First-principles data

Nb₃Cu₂ (I4/mmm)
functional: vdW-DF-cx
mean density of states in a window of roughly ±0.4 eV centred on EF: 0.603 states/eV per atom

CuAl₂BiSe₂ (I-4m2)
functional: M05-2X
calculated band gap: 2.84 eV

Sc2Ni3Pt (R-3m)
functional: DFT (LDA)
mean density of states in a window of roughly ±0.2 eV centred on EF: 0.762 states/eV per atom

CsRbPb2STe2 (Cm), +3.6% shear strain between [001] and [010]
functional: PET-MAD-S 1.6 (machine-learned potential)
ΔE vs. the undeformed cell: 1.147 meV atom⁻¹
τ_shear: 0.248 GPa

Ba₂AuIn₃ (Cm), 2 GPa
functional: r2SCAN+SOC
V/N: 29.5 A^3/atom

1T-nickel ditelluride (P-3m1)
functional: DFT (r2SCAN)
bulk modulus B0: 46 GPa
expt.: bulk modulus = 53.3 GPa (synchrotron powder XRD at room temperature)

TiSi₂C₃ (P3m1)
functional: DFT (r2SCAN)
remark: without LO-TO splitting
maximum zone-center phonon frequency (no LO-TO splitting): 834 1/cm

B7P3As2Sb2 (R3m)
functional: AK13
average electron effective mass: 0.38 m_e